Simulation summary

We ran HSE06 on lead niobium oxide (Pb2Nb2O7) (C2/m) and found that its calculated smallest direct gap is 3.910 eV.
We ran r2SCAN+D3(BJ) on WCl3Br (C2/m) (under 1 GPa pressure) and found that its volume is 23.3 Å³ per atom.
When MoCo3B2 (P6/mmm) is calculated with PBEsol, the lowest optical phonon at the zone centre (negative if imaginary) is 80.25 cm⁻¹.
When mercury telluride (P6_3/mmc) (under 1 GPa pressure) is calculated with WC, the calculated band gap is 0.00 eV. When HgTe (zincblende, F-43m) at ambient pressure is measured, the band gap is 0.0 eV (298 K, zero-gap, direct).
We ran r2SCAN+rVV10 on the Rh-Ni-Ru-Al compound Rh3Ni3Ru2Al8 (P4/mmm) (ordering with P4/mmm symmetry, 83% of pairs unlike) and found that its volume is 12.6 Å³ per atom.
We ran SevenNet-0 (machine-learned potential) on the Y-Pt-Zn-Pb compound Y2Pt4ZnPb3 (P-4m2) and found that its volume is 22.3 Å³ per atom.
We ran MS-PBEl on nickel aluminum telluride (Ni6AlTe2) (I4mm) and found that its calculated band gap is 0.00 eV.
We ran r²SCAN on BAlN2 (Pca2_1) (-3% (001) biaxial strain) and found that its calculated band gap is 5.23 eV.
We ran PET-OMat-S (machine-learned potential) on Li3AsSSe3 (Cm) (remark: without LO-TO splitting) and found that its highest zone-center phonon is 387 cm⁻¹.
When the Ru-Pd compound RuPd5 (C2/m) is calculated with PBEsol, the density of states within about 0.2 eV of the Fermi level is 1.607 states/eV per atom.
When wurtzite indium antimonide (P6_3mc) (+2.4% [0001] uniaxial strain, lateral dimensions fixed) is calculated with r²SCAN, the energy relative to the unstrained cell is 5.039 meV/atom and the uniaxial stress, positive in tension is 1.939 GPa.
We ran PBEsol on the Sr-Mg-Pt-Sn compound SrMgPt4Sn2 (R-3m) ([0001] axis strained uniaxially by +0.5%) and found that its calculated band gap is 0.00 eV.
We ran PBEsol on the Ru-Pt-Ni-Ga compound RuPt2Ni2Ga5 (P4mm) and found that its volume is 13.3 Å³ per atom.
When MgScInSiO6 (R3) (same cell size and shape as MgAlInSiO6) is calculated with vdW-DF-cx, the calculated band gap is 3.77 eV.
When the Rh-Cu-Al compound RhCuAl2 (P4/mmm) is calculated with PET-OMat-S (machine-learned potential), the lowest optical phonon at the zone centre (negative if imaginary) is 126.2 cm⁻¹.
When iron cobalt nitride (Fe3CoN4) (P-43m) (+1% (001) biaxial strain) is calculated with OFR2, the calculated band gap is 0.00 eV.
When PtN2 (Pa-3) is calculated with N12, the hole mass (harmonic mean over directions) is 0.265 m_e.
When the Cr-Au compound CrAu4 (C2/m) is calculated with PBEsol, the density of states within about 0.4 eV of the Fermi level is 0.475 states/eV per atom and the largest spin moment on one atom is 3.449 μB. Experiment gives CrAu4 (Au4X structure, I4/m) an ordered moment of 3.2 μB (for Cr, literature magnetic measurement).
We ran r²SCAN on Lu3CuO6 (P-1) (-3% uniaxial strain along [010]) and found that its longest distance from Cu to its first shell of neighbours is 1.852 Å and its mean transverse strain is 0.920 %.
We ran r²SCAN on AuAgCu2In (R3m) and found that its calculated band gap is 0.00 eV.
When the Hf-Fe-Co compound Hf2FeCo6 (C2/m) is calculated with WC, the magnetic moment is 0.89 μB per atom.
When HfS2I2 (P-1) (same cell size and shape as HfSe2I2) is calculated with HSE06+D3, the mean distance to the nearest neighbour is 2.513 Å and the mean distance from the S site to its first shell of neighbours is 2.050 Å.
When TiVO4 (I-4m2) is calculated with LDA, the magnetic moment is 0.15 μB per atom.
We ran MS2 on HfSnO4 (P-4m2) (at 3 GPa) and found that its volume is 11.0 Å³ per atom.
When tin cadmium oxide (Sn3CdO4) (R-3m) is calculated with PBEsol, the density of states within about 0.4 eV of the Fermi level is 0.166 states/eV per atom.
When NaCl-type zinc sulfide (-1.6% (001) biaxial strain) is calculated with LDA, the density of states within about 0.2 eV of the Fermi level is 0.222 states/eV per atom, the mean Fermi velocity is 4.065 10⁵ m/s, the energy relative to the unstrained cell is 4.704 meV/atom and the mean in-plane stress, positive in tension is -3.112 GPa.
We ran revTPSS on PtCo3Al4 (P4/mmm) and found that its reflectance at 589 nm is 45.95 %, its refractive index at 589 nm is 2.630, its extinction coefficient at 589 nm is 2.507, its refractive index at 193 nm is 2.181 and its extinction coefficient at 193 nm is 2.329.
We ran PBEsol on the Mn-Fe-Co compound Mn3Fe2Co2 (Fmmm) (under 6 GPa pressure) and found that its density of states within about 0.2 eV of the Fermi level is 1.598 states/eV per atom, its spin polarisation near the Fermi level is 5.04 % and its largest spin moment on one atom is 2.181 μB.
We ran PBEsol+SOC on potassium thulium sulfide (KTmS2) (R-3m) and found that its magnetic moment is 0.44 μB per atom.
When the Rh-Co compound Rh3Co2 (Cmmm) is calculated with AM05 (remark: doubtful: it includes the strain energy of another functional's geometry), the formation energy is 0.09 eV per atom.
When ordered Cd0.5Hg0.5BeS2 (I-42m) is calculated with r²SCAN, the volume is 19.5 Å³ per atom.
We ran r2SCAN0 on vysotskite (palladium sulfide) ([100] axis strained uniaxially by +1.2%) and found that its calculated band gap is 1.65 eV. As measured, PdS (P42/m) has a band gap of 1.6 eV (approximate, n-type).